## zinc-blende CdSe (F-43m)
PBEsol results
B_0: 52 GPa
lab value: CdSe (P63mc): bulk modulus = 53 GPa

## rocksalt YS (Fm-3m, #225)
PBE results
B_0: 95 GPa
lab value: bulk modulus = 96.95 GPa (single crystal, from ultrasonic single-crystal elastic constants)

## TaSiC2 (P-4m2)
PBEsol results
B_0: 217 GPa

## CuRh (P4/mmm, #123)
PBEsol results
B_0: 220 GPa

## ScP (Fm-3m, #225), on the lattice of ScAs
PBEsol results
B_0: 72 GPa

## CuAu-ordered Ga0.5Al0.5As (P-4m2, #115), -3.6% uniaxial strain along [001]
PBEsol results
B_0: 74 GPa

## alpha-CsCl (Pm-3m, #221)
LDA results
B_0: 25 GPa
lab value: bulk modulus = 17.1 GPa (piston volume)

## rocksalt BaTe (Fm-3m, #225), at 2 GPa
PBEsol results
B_0: 41 GPa
lab value: BaTe (Fm-3m) at ambient pressure: bulk modulus = 29.4 GPa

## InAl2P2As (I-4m2, #119)
PBEsol results
B_0: 75 GPa

## D022 TiAl3 (I4/mmm)
PBEsol results
B_0: 112 GPa
lab value: bulk modulus = 105.6 GPa (tI8, polycrystal, average of single-crystal constants)

## CdP2O6 (P-31m, #162)
PET-OMat-S (machine-learned potential) results
B_0: 157 GPa

## YScP2O8 (I-4m2, #119)
LDA results
B_0: 173 GPa

## cubic NbC, at 7.5 GPa
PET-OMAD-S (machine-learned potential) results
B_0: 305 GPa
lab value: NbC (Fm-3m) at ambient pressure: bulk modulus = 320 GPa (298 K, isothermal)

## ScInAlN3 (P3m1)
LDA results
B_0: 229 GPa

## half-Heusler YPdBi
PET-OMAD-S (machine-learned potential) results
B_0: 82 GPa

## alpha-Ti (P63/mmc)
PET-OMat-S (machine-learned potential) results
B_0: 108 GPa
lab value: bulk modulus = 101.3 GPa (298 K, ultrasonic sound velocities)

## zincblende GaSb, at 3 GPa
PET-OMAD-S (machine-learned potential) results
B_0: 62 GPa
lab value: GaSb (F-43m) at ambient pressure: bulk modulus = 56.43 GPa

## Ta (Im-3m)
PET-OMat-S (machine-learned potential) results
B_0: 187 GPa
lab value: bulk modulus = 196.3 GPa

## NaTiS2 (R-3m, #166)
PBEsol results
B_0: 68 GPa

## ZrVC2 (P4/mmm)
PBEsol results
B_0: 258 GPa

## LaScO3 (P-6m2, #187)
LDA results
B_0: 125 GPa

## AlB2-type TiB2 (P6/mmm)
PBEsol results
B_0: 266 GPa
lab value: bulk modulus = 240 GPa (hexagonal, from single-crystal elastic constants)

## HfSiC2 (P-4m2, #115)
PBEsol results
B_0: 175 GPa

## WVN2 (P-6m2, #187)
PBEsol results
B_0: 377 GPa